## YPtSb [F-43m], compare: elements
PBEsol results
band gap in PBEsol: 0.35 eV
measured: band gap = 0.16 eV (high-temperature resistivity)